Compound, Symmetry, Case, experimental value, Theory, Remark, Result
(110)-oriented CaAuZn₃ surface, Cmcm, 10.2 Å slab, -, LDA, doubtful: it includes the strain energy of another functional's geometry, E_surf 1.21 J m-2
TiVMo6, P4/mmm, "W substituting for V, 1 in 4", -, PBEsol+DMFT, -, maximum long-time d-shell magnetic moment in the paramagnetic phase 0.076 Bohr magnetons; max. instantaneous d moment 1.820 Bohr magnetons
Sr2CaI6, -, "Se substituting for I (next to 2 Ca and 1 Sr) in a sheet, 1 in 18", -, HSE06, -, CBM depth below vacuum 5.01 eV
NiTi, Pnma, -, NiTi (P21/m): volume = 13.69 Å³/atom (diffraction), r²SCAN+rVV10, -, average volume per atom 13.2 Å³/atom
(110)-oriented TiTa₄Mn₅ surface, P4/mmm, 6.4 Å slab, -, r2SCAN, doubtful, density of states within about 0.2 eV of the Fermi energy 0.773 states/eV per atom; spin polarization around the Fermi energy -42.56 %; largest atomic spin magnetic moment 3.063 Bohr magnetons
Ti₄CuNi, P4/mmm, -, -, PET-OMat-S (machine-learned potential), -, c44 82.22 GPa; Poisson's ratio (Voigt–Reuss–Hill average) 0.317; longitudinal sound velocity v_l (polycrystalline) 5.861 km s⁻¹; transverse sound velocity v_t of the polycrystalline aggregate 3.033 km s⁻¹; θ_D from elastic constants 409.4 K
YAuBi₂, P4/mmm, "indium on the bismuth site (In(Bi)), 1-in-16 replacement", -, HISS, -, density of states within about 0.4 eV of the Fermi energy 0.370 states/eV per atom
δ′-dititanium nitride, -, "aluminum on the titanium site (Al(Ti)), 1-in-20 replacement", -, r2SCAN, -, lattice parameter along the a axis 4.121 angstrom; lattice parameter c 8.814 angstrom; average of the 3 shortest interatomic distances from the doping site 2.018 angstrom; change in average atomic volume -0.770 %
Cu2HgGeS3Se, Cm, "(010) surface, 3.9 Å film", -, HISS, -, calculated direct band gap 2.866 eV
cesium hexachlorocerate(IV), P3̄m1, "(0001) facet, 6.0 Å slab", -, N12-SX, -, calculated band gap 4.14 eV
Cd5ZnS4Se2, P3m1, "neutral S vacancy (site 4 of 4), 36-atom cell, from the pure elements", -, r2SCAN, -, formation enthalpy 2.94 eV
Mg4Sc5Au, P4/mmm, "Ag substituting for Mg (8-fold site), 1 in 16", -, HSE06, -, density of states within about 0.4 eV of the Fermi energy 0.648 states/eV per atom
Au3Ag2In3, C2/m, "Mg substituting for In (next to 4 Ag and 6 Au), 1 in 9", -, MACE-MPA-0 (machine-learned potential), -, ΔE_sub -0.75 eV
MgGd₃AlS₇, P6₃, -, -, HSE06, -, calculated widest DOS gap near the Fermi level E_F 3.354 eV; calculated energy gap between occupied and unoccupied states 3.354 eV; largest atomic spin magnetic moment 7.021 Bohr magnetons
CuZrBr₆, C2, "neutral hydrogen interstitial (Hᵢ), periodic cell with 32 atoms", -, HISS, -, calculated widest DOS gap near the Fermi level E_F 1.633 eV; total magnetization of the cell 3 Bohr magnetons; largest atomic spin magnetic moment 0.598 Bohr magnetons
VHfTaC₃, I4mm, -, -, SevenNet-l3i5 (machine-learned potential), -, bulk elastic modulus 289 GPa
CaTlI3, P21/m, "sheet, 2 layers", -, r²SCAN+rVV10, -, average nearest-neighbor distance ⟨d_NN⟩ 3.162 angstrom; thickness d from the bottommost to the topmost atom 11.26 angstrom; mean layer spacing 7.054 angstrom
(112̄0)-oriented CaTlSbCl₆ surface, P312, 7.0 Å slab, -, PBEsol, -, CBM depth below vacuum 3.63 eV
(001)-oriented MgPd₂ surface, Pnma, 4.1 Å slab, -, r²SCAN+SOC, -, E_surf 1.48 J m-2
Mg3Y3PtPd2, P-62m, -, -, HSE06, -, calculated band gap 0.00 eV
ordered Ga₀.₆₂₅Al₀.₃₇₅P, Pm, "tin on the phosphorus site (Sn(P)) (site 1 of 8), 1-in-16 replacement", -, HSE06, "doubtful: a missing or small moment may come from starting with too little spin, or none", calculated widest DOS gap near the Fermi level E_F 0.855 eV; total magnetization of the cell 0.000 Bohr magnetons; largest atomic spin magnetic moment 0.000 Bohr magnetons
AgCu2, P-3m1, "(11-20) surface, 4.0 Å film", -, HSE06, -, calculated band gap 0.00 eV
HfZrCS, P3̄m1, "neutral missing carbon atom (V(C)) (next to 6 Hf), periodic cell with 32 atoms", -, r²SCAN+SOC, -, density of states within about 0.4 eV of the Fermi energy 0.313 states/eV per atom
FePtNi, -, "(100) film, about 8 Å thick (on the ordered crystal's own axes)", -, r2SCAN, -, E_vac − E_F 4.96 eV
Nb5Mo4Fe, P4/mmm, "(110) surface, 9.0 Å film", -, PBEsol, -, spin polarization around the Fermi energy 3.59 %; largest atomic spin magnetic moment 1.222 Bohr magnetons
matlockite-type bismuth oxychloride, -, "nanosheet, layer count 2", -, PBE0@PBE, -, CBM depth below vacuum 4.18 eV
(100)-oriented Y₂Au₂Bi surface, P4/mbm, 7.9 Å slab, -, r2SCAN, -, density of states within about 0.2 eV of the Fermi energy 0.719 states/eV per atom
tristrontium silicate, P4/ncc, "indium on the strontium site (In(Sr)) (6-fold site), 1-in-12 replacement", -, LDA, -, total magnetization of the cell 0.990 Bohr magnetons; largest atomic spin magnetic moment 0.368 Bohr magnetons
ordered Mg₀.₁₂₅Cd₀.₁₂₅Zn₀.₇₅S, P4̄2m, "bismuth on the zinc site (Bi(Zn)) (site 1 of 3), 1-in-12 replacement", -, r2SCAN, -, lattice parameter along the a axis 5.521 angstrom; lattice parameter c 11.22 angstrom; average of the 4 shortest interatomic distances from the doping site 2.773 angstrom; change in average atomic volume 3.705 %
Cd2HgS2Te, I-4m2, "(100) surface, 6.5 Å film", -, r²SCAN+D4, -, CBM depth below vacuum 4.26 eV
(100)-oriented PuSbTe surface, P4/nmm, 10.7 Å slab, -, PBEsol, -, average nearest-neighbor distance ⟨d_NN⟩ 3.032 angstrom; slab thickness d between the centres of the outermost atoms 8.661 angstrom; shortest interatomic contact 2.993 angstrom
ZnVO₃, Cmcm, -, -, PBEsol, -, lattice parameter along the a axis 5.245 angstrom; unit-cell parameter b 10.16 angstrom; lattice parameter c 5.188 angstrom